First-principles data

In the lab, NdN (Fm-3m) shows a volume of 17.18 Å³/atom (diffraction). At the vdW-DF-cx level, neodymium mononitride [Fm-3m] shows a V/N of 16.8 Å³ per atom.

In experiments on BP (F-43m), the volume is 11.77 Å³/atom (diffraction). According to vdW-DF3-opt2, zinc-blende BP [F-43m] has a V/N of 11.7 Å³ per atom.

In the lab, CoSnTi (F-43m) shows a volume of 17.97 Å³/atom (diffraction). At the rev-vdW-DF2 level, half-Heusler CoSnTi shows a V/N of 17.2 Å³ per atom.

Experiment gives ErAu (Pm-3m) a volume of 21.94 Å³/atom (diffraction). According to r2SCAN, ErAu [Pm-3m] has a V/N of 22.1 Å³ per atom.

In the lab, PdSn2 (I41/acd) shows a volume of 21.37 Å³/atom (diffraction). At the rev-vdW-DF2 level, α-PdSn2 shows a V/N of 22.1 Å³ per atom.

Measurements on CoZr2 (I4/mcm) find a volume of 18.62 Å³/atom (diffraction). According to BLYP, CoZr2 [I4/mcm] has a V/N of 19.2 Å³ per atom.

In the lab, CdSb (Pbca) shows a volume of 28.46 Å³/atom (diffraction). At the rVV10 level, cadmium monoantimonide [Pbca] shows a V/N of 30.8 Å³ per atom.

According to PBE+D3, B2 rhodium aluminide has a V/N of 13.1 Å³ per atom.

At the PBEsol level, 2H-MoSe2 [P63/mmc] shows a V/N of 20.2 Å³ per atom.

Experiment gives Co2TiSn (Fm-3m) a volume of 13.91 Å³/atom (diffraction). At the PBEsol level, Heusler Co2TiSn [Fm-3m] shows a V/N of 13.5 Å³ per atom.

In experiments on CeB4 (P4/mbm), the volume is 10.64 Å³/atom (diffraction). According to PBEsol, cerium tetraboride [P4/mbm] has a V/N of 10.3 Å³ per atom.

At the PBEsol level, Ba2ZrS4 [I4/mmm] shows a V/N of 27.0 Å³ per atom.